PW91 gives MgSr$_{2}$BaGe$_{2}$O$_{8}$ (P$\bar{3}$m1, No. 164) (keeping the BaSr$_{2}$MgSi$_{2}$O$_{8}$ lattice) a theoretical bandgap energy of 4.03 eV.
HSE06@PBE gives HfSiN$_{2}$O (Cc, No. 9) a theoretical bandgap energy of 5.02 eV.
GGA-PBEsol predicts that Th$_{3}$Ge$_{2}$ (P4/mbm, No. 127) ((001)-plane biaxial strain: -1.5%) has a theoretical bandgap energy of 0.00 eV.
GGA-PBE predicts that In3AlGaSb5 (Cm) (remark: doubtful: so small a gap may close between the k-points) has a theoretical bandgap energy of 0.03 eV.
HSE06@PBE gives AlGaAs$_{2}$ (P3m1, No. 156) (under 20 GPa) a theoretical bandgap energy of 1.76 eV.
HSE06@PBE gives CdZn2Te3 (P3m1) a theoretical bandgap energy of 1.47 eV.
GGA-PBE predicts that La2Pd3IrGe4 (P4mm) has a theoretical bandgap energy of 0.00 eV.
HSE06@PBE gives Ruddlesden-Popper Sr2HfO4 (I4/mmm) (+1.6% biaxial strain in the (100) plane, other dimensions held) a theoretical bandgap energy of 5.15 eV.
HSE06@PBE predicts that Mg$_{2}$HgCdSe$_{4}$ (Pmm2, No. 25) (sheared by +3% between the [010] and [100] axes) has a theoretical bandgap energy of 1.71 eV.
GW (G0W0@PBE) predicts that wurtzite aluminum arsenide (P6$_{3}$mc, No. 186) has a theoretical bandgap energy of 2.40 eV. As measured, AlAs (F-43m) has a band gap of 2.16 eV.
GGA-PBEsol gives AgAuS (Cmcm) (remark: doubtful) a theoretical bandgap energy of 0.22 eV.
rSCAN gives Y$_{2}$Ti$_{2}$O$_{5}$S$_{2}$ (YTOS) (I4/mmm, No. 139) (under 4 GPa) a theoretical bandgap energy of 1.12 eV. Experiment gives Y2Ti2O5S2 (Ruddlesden-Popper type layered perovskite, tetragonal, I4/mmm) at ambient pressure a band gap of 1.9 eV (powder, UV-vis diffuse reflectance spectroscopy).